evGW0@r²SCAN run on CSe2 (Pna21) finished: theoretical band gap = 4.4 eV
MACE-MPA-0 (machine-learned potential) run on HgLi4P2 (R-3m) finished: shear modulus (Hill average) = 18.80 GPa, Young's modulus (Hill average) = 47.97 GPa, elastic constant C11 = 76.92 GPa, elastic constant C12 = 20.67 GPa, elastic constant C13 = 11.55 GPa, elastic constant C33 = 80.19 GPa
PET-OMat-S (machine-learned potential) run on PtEuGe3 (I4mm) finished: volume = 21 Å³ per atom [observed: volume 20.05 Å³/atom (293 K, diffraction)]
vdW-DF2 run on SnCu7 (Fm-3m) finished: Poisson's ratio (Hill average) = 0.376, longitudinal speed of sound in a polycrystal = 4.189 km/s, transverse speed of sound in a polycrystal = 1.866 km/s, elastic Debye temperature = 257.6 K
DFT-PBEsol run on Ga2IrZr5 (I4/mmm) finished: bulk modulus = 130 GPa
DFT (LDA) run on AlIrZrMg (F-43m) finished: mean electron mass = 1.16 electron masses
DFT-PBEsol run on ZrMnY2S6 (R3) finished: volume = 22 Å³ per atom
DFT-HSE06 run on Hf3YN4 (P6_3/mmc) finished: elastic constant C33 = 465.0 GPa, elastic constant C44 = 174.4 GPa, Poisson's ratio (Hill average) = 0.222, longitudinal speed of sound in a polycrystal = 6.375 km/s, transverse speed of sound in a polycrystal = 3.813 km/s, elastic Debye temperature = 546.1 K
DFT-PBEsol run on BeZn3S2Se2 (R3m) finished: hole mass (harmonic mean over directions) = 0.361 m_e, shear modulus (Hill average) = 35.34 GPa, Young's modulus (Hill average) = 91.61 GPa, elastic constant C11 = 127.7 GPa, elastic constant C12 = 49.73 GPa
DFT (LDA) run on Al5CoTi2 (P4/mmm) (remark: doubtful) finished: energy of formation = -0.4 eV per atom
N12 run on Cu2BiYTe4 (P2/m) finished: onset of strong absorption (10 per μm) = 1.617 eV, reflectance at 589 nm = 52.22 %, refractive index at 589 nm = 5.609, extinction coefficient at 589 nm = 1.810, refractive index at 193 nm = 1.279, extinction coefficient at 193 nm = 1.979
SevenNet-0 (machine-learned potential) run on Hf3MoCo2Ge3 (Amm2) finished: bulk modulus = 167 GPa
r²SCAN+D3(BJ) run on beta-krypton difluoride (remark: doubtful) finished: lattice constant c = 5.809 Å [observed: a = 4.585, c = 5.827 Å (193 K)]
r²SCAN+SOC run on TcTlCsFCl5 (P4mm) finished: energy of formation = -1.4 eV per atom
DFT-r2SCAN run on Ga3Co2Zr3 (P-62m), +4.5% shear, axes [1-100] and [0001] finished: density of states within about 0.2 eV of the Fermi level = 0.524 states/eV per atom, energy relative to the unstrained cell = 9.686 meV/atom, shear stress = 4.109 GPa
DFT-HSE06 run on TaLi7O6 (R3), +1% (10-10) biaxial strain (remark: doubtful) finished: mean electron mass = 2.41 electron masses
DFT (LDA) run on GaInNAs (Pmm2) (remark: doubtful: it includes the strain energy of another functional's geometry) finished: energy of formation = -0.1 eV per atom
r²SCAN+rVV10 run on Ni2AuCuSn4 (P312) finished: energy of formation = -0.2 eV per atom
rVV10 run on C10HgMn2O10 (P-1), +3% biaxial strain in the (010) plane finished: theoretical band gap = 2.5 eV
SevenNet-l3i5 (machine-learned potential) run on Pt2Zr2TiHfSi6 (Cm) finished: lowest optical phonon at the zone centre (negative if imaginary) = 45.93 cm⁻¹
DFT-PBEsol run on La2MgSiO6 (R-3), -3.6% (0001) biaxial strain (remark: doubtful) finished: hole mass (harmonic mean over directions) = 1.696 m_e
DFT-HSE06 run on Rh4ZrMg2Ge (P4/mmm) finished: elastic constant C33 = 248.9 GPa, elastic constant C44 = 76.65 GPa, Poisson's ratio (Hill average) = 0.307, longitudinal speed of sound in a polycrystal = 5.649 km/s, transverse speed of sound in a polycrystal = 2.983 km/s, elastic Debye temperature = 404.3 K
DFT-r2SCAN run on Ta3Nb4Ru6 (R-3m) finished: energy of formation = -0.2 eV per atom
DFT-r2SCAN run on Cd5S4Se (R3m), (0001) plane strained biaxially by +1%, remaining dimensions unchanged finished: mean distance to the nearest neighbour = 2.571 Å, shortest distance from S to its first shell of neighbours = 2.557 Å, longest distance from S to its first shell of neighbours = 2.577 Å
PET-OMat-S (machine-learned potential) run on Sc2IrRuCo4C2 (I4/mmm) finished: shear modulus (Hill average) = 100.6 GPa, Young's modulus (Hill average) = 260.2 GPa, elastic constant C11 = 331.7 GPa, elastic constant C12 = 146.5 GPa, elastic constant C13 = 119.9 GPa, elastic constant C33 = 460.0 GPa
DFT-r2SCAN run on Al8Y3Ca (R3m), -3% (0001) biaxial strain finished: lattice constant a = 5.408 Å, lattice constant c = 27.74 Å, density = 3.706 g/cm³, mean distance to the nearest neighbour = 2.872 Å, shortest distance from Al to its first shell of neighbours = 2.697 Å, longest distance from Al to its first shell of neighbours = 2.809 Å
DFT-r2SCAN run on SnSrSb2O8 (C2/m) finished: theoretical band gap = 2.2 eV
GFN1-xTB (tight binding) run on laitakarite (Bi4Se3), ε_[0001] = -1.2%, uniaxial finished: volume = 27 Å³ per atom [observed: unstrained Bi4Se3 (R-3m): volume 30.08 Å³/atom (diffraction)]
r²SCAN+D3(BJ) run on CuZnAlO3 (P3m1) finished: theoretical smallest direct gap = 0.410 eV
DFT-r2SCAN run on Sr3BaO3 (Imm2), +0.5% (001) biaxial strain finished: volume = 28 Å³ per atom
N12-SX run on Ni2Pd3La (P6/mmm) finished: density of states within about 0.2 eV of the Fermi level = 0.432 states/eV per atom
r²SCAN+rVV10 run on Sb4Se3 (R-3m) finished: density = 6.018 g/cm³, mean distance to the nearest neighbour = 2.860 Å, lattice constant a = 4.123 Å, lattice constant c = 40.70 Å, mean distance from the Se site to its first shell of neighbours = 2.908 Å